Formula, Space group, System, experimental value, Method, Remark, Computed minimum direct energy gap [eV]
BaB2ZrO6, R-3, -, -, DFT-PBEsol, -, 4.319
SnGe2Se3, "C2/m, #12", -, -, PBE0@PBE, doubtful: the gap is so narrow that the bands may be crossed or inverted, 0.089
hafnium(IV) nitride, "I-43d, #220", -, "Hf3N4 (cubic Th3P4 type, I-43d): band gap 1.8 eV (nearly direct; spectroscopy combined with theory, soft X-ray spectroscopy)", HSE06@PBE, -, 3.065
Ba2ZrTiO6, P4/mmm, -, -, DFT-PBE, -, 2.315
GaAlN2, "Cm, #8", -, -, DFT (LDA), -, 3.125
Ba2ZrSnO6, "Fm-3m, #225", -, "BaZr0.5Sn0.5O3 (alloy, Pm-3m): band gap 4.2 eV (UV-vis diffuse reflectance at room temperature)", HSE06@PBE, -, 6.074
HfZrSe4, -, "sheet, +2.4% uniaxial strain in its plane, at right angles to a shortest lattice vector, other dimensions held", -, HSEsol, -, 1.125
Cs4HgP2, R-3m, -, -, PBE0@PBE, -, 2.508
Ge9Si, "R3m, #160", -, -, HSEsol, "doubtful: the step to a band edge, which was taken from another method's bands, may not hold here", 0.841
cubic magnesium germanide, -, -, "smallest direct gap 1.6 eV (fluorite, Γ15 to Γ1 transition, from optical spectra)", GW (G0W0@PBE), -, 1.623
MgSnO2, "P4mm, #99", -, -, rVV10, -, 1.977
MgZn3S2Se2, "P3m1, #156", -, -, DFT-HSE06, -, 2.564
Sn3SSe5, -, "sheet, +2% biaxial strain in its plane", -, HSE03, -, 1.403
Janus SnSSe, -, -, -, DFT-HSE06, -, 1.847
ScAlAs2, "P3m1, #156", in the unit cell of GaAlAs2, -, DFT-HSE06, -, 2.537
Pb2SnTiO6, "Fm-3m, #225", under 6 GPa, -, DFT-HSE06, -, 4.305